{"formula": "fcc Cu", "case": "Li_Cu center, 1 in 27", "xc": "PBEsol", "remark": "doubtful: it includes the strain energy of another functional's geometry", "substitution energy [eV]": -0.07}
{"formula": "Al₂NP", "sg": "R3m, rhombohedral", "xc": "PBEsol", "lattice constant a [Å]": 3.446, "lattice constant c [Å]": 17.44, "density [g/cm³]": 2.749, "mean distance to the nearest neighbour [Å]": 2.027, "shortest distance between two atoms [Å]": 1.901}
{"formula": "MgSSe₂Sn₂", "sg": "P3̄m1, trigonal", "case": "neutral Sn_S center, 24-atom cell", "xc": "r2SCAN", "mean outward shift of the defect site's first shell of neighbours [Å]": 0.024, "largest shift of a host atom [Å]": 0.158}
{"formula": "cubic perovskite CdCsF₃", "sg": "Pm3̄m, cubic", "case": "Hg_Cd center, 1 in 8", "xc": "PBE", "lattice constant a [Å]": 4.563, "mean distance from the doped site to its 6 nearest neighbours [Å]": 2.332, "change in volume per atom [%]": 1.058}
{"formula": "HfSTe", "sg": "P3m1", "case": "sheet, 1 layer", "xc": "LDA", "remark": "doubtful", "work function [eV]": 4.81}
{"formula": "wurtzite SiGe", "sg": "P63mc", "xc": "PBE", "calculated band gap [eV]": 0.37, "experiment": "Si0.5Ge0.5 (alloy, amorphous): optical gap 1.45 eV (film, hydrogenated a-Si,Ge:H, about 50 at.% Ge, glow discharge, Tauc plot)"}
{"formula": "GeSiO4", "sg": "I41md", "case": "(110) surface, 6.5 Å film", "xc": "PBE", "ionization energy [eV]": 8.46}
{"formula": "Rb2PdC2", "sg": "P-3m1", "case": "(11-20) surface, 10.7 Å film", "xc": "PBEsol", "ionization energy [eV]": 2.43}
{"formula": "wadsleyite (Mg₂O₄Si)", "case": "neutral V_Mg center (site 2 of 3), 28-atom cell, from the pure elements", "xc": "PBE", "remark": "doubtful: it includes the strain energy of another functional's geometry", "formation energy [eV]": 8.60}
{"formula": "PbGe", "sg": "F-43m", "case": "(110) surface, 6.8 Å film", "xc": "PBE", "density of states within about 0.2 eV of the Fermi level [states/eV per atom]": 0.422}
{"formula": "Ga₃LiNa₂S₃Se₃(101̄0) surface", "sg": "P31m, trigonal", "case": "11.1 Å film", "xc": "HSE06@PBE", "remark": "doubtful: the cells may differ in a second way, such as a distortion that only some of them made, so their differences needn't come from the stated change", "calculated smallest direct gap [eV]": 3.103}
{"formula": "Pd", "case": "(111) thin film, about 9 Å thick, with Pt for the outermost Pd", "xc": "PBE", "work function [eV]": 5.68}
{"formula": "CoAuAs2S2", "sg": "P21", "xc": "PBEsol", "density of states within about 0.4 eV of the Fermi level [states/eV per atom]": 0.521}
{"formula": "CO₂Si₂", "sg": "I4̄m2, tetragonal", "case": "two-dimensional structure, 2 layers", "xc": "HSE06@PBE", "ionization energy [eV]": 7.93}
{"formula": "SZn", "case": "(101̄0) thin film, about 13 Å thick", "xc": "HSE06@PBE", "calculated band gap [eV]": 3.30}
{"formula": "nantokite (ClCu)", "case": "(110) surface, 13.4 Å film", "xc": "PBE+D3(BJ)", "remark": "doubtful: the cells may differ in a second way, such as a distortion that only some of them made, so their differences needn't come from the stated change", "electron affinity [eV]": 4.00}
{"formula": "GaTe", "case": "neutral Te vacancy in a sheet, 36-atom cell, Te-rich", "xc": "r²SCAN+rVV10", "remark": "doubtful: it includes the strain energy of another functional's geometry", "formation energy [eV]": 3.05}
{"formula": "rhombohedral GeSb₂Te₄(101̄1) surface", "case": "3.7 Å film", "xc": "r2SCAN", "work function [eV]": 5.02}
{"formula": "Se₂Ta", "sg": "P6₃/mmc, hexagonal", "xc": "PBE+D3(BJ)", "volume [Å³ per atom]": 21.4, "experiment": "volume 21.58 Å³/atom (diffraction)"}
{"formula": "ordered InSbTe₀.₅Se₂.₅", "case": "two-dimensional structure", "xc": "LDA", "remark": "doubtful: it includes the strain energy of another functional's geometry", "formation energy [eV per atom]": -0.25}
{"formula": "ordered Sn₀.₂₅Ge₀.₇₅O₂", "sg": "C2, monoclinic", "xc": "r2SCAN", "mean electronic relative permittivity": 2.926, "long-wavelength refractive index (mean over directions)": 1.711}
{"formula": "O₄VW", "sg": "P6̄m2, hexagonal", "xc": "LDA+U", "density of states within about 0.4 eV of the Fermi level [states/eV per atom]": 0.080, "spin polarisation near the Fermi level [%]": 44.09, "largest spin moment on one atom [μB]": 1.101}
{"formula": "alpha-Bi₂Te₃", "case": "two-dimensional structure, 2 layers", "xc": "HSE06", "electron affinity [eV]": 4.38, "experiment": "Bi2Te3 (R-3m): electron affinity 5.2 eV"}
{"formula": "face-centered cubic Au", "xc": "RPBE", "Poisson's ratio (Hill average)": 0.411, "longitudinal speed of sound in a polycrystal [km/s]": 2.956, "transverse speed of sound in a polycrystal [km/s]": 1.146, "elastic Debye temperature [K]": 145.6, "experiment": "Poisson's ratio 0.42 (hard drawn), longitudinal speed of sound 3240 m/s, or 3.24 km/s (293 K, hard drawn), transverse speed of sound 1190 m/s (fcc), Debye temperature 170 K (3-layer polytype, calorimetric, Debye curve fitted where Cm = half of 3R)"}
{"formula": "CaH₆OsSr", "sg": "F4̄3m, cubic", "xc": "PET-OMAD-S (machine-learned potential)", "formation energy [eV per atom]": -0.63}
{"formula": "CaO₆SrWZn", "sg": "Pc, monoclinic", "xc": "LDA", "mean distance from Sr to its 8 nearest neighbours [Å]": 2.583, "mean distance from Ca to its 8 nearest neighbours [Å]": 2.489}
{"formula": "HSi₃", "case": "two-dimensional structure, with F for the outermost H", "xc": "LDA", "calculated smallest direct gap [eV]": 1.202}
{"formula": "monoclinic CoGe", "sg": "C2/m", "case": "(100) surface, 5.7 Å film", "xc": "PBEsol", "mean distance to the nearest neighbour [Å]": 2.341, "distance between the film's outermost nuclei [Å]": 4.349, "shortest distance between two atoms [Å]": 2.285}
{"formula": "As₂Ba₃P₃Pd₆Sb", "sg": "Cm, monoclinic", "xc": "PET-OMAD-S (machine-learned potential)", "volume [Å³ per atom]": 21.2}
{"formula": "ordered Zr₀.₅Ti₀.₅N(101̄0) surface", "sg": "R3̄m, rhombohedral", "case": "4.5 Å film", "xc": "LDA", "work function [eV]": 4.15}
{"formula": "SiTi(010) surface", "sg": "Cmmm, orthorhombic", "case": "8.3 Å film", "xc": "PBEsol", "surface energy [J/m²]": 1.40}
{"formula": "C₃GeSn₄", "sg": "P4̄3m, cubic", "xc": "PBE", "volume [Å³ per atom]": 19.3}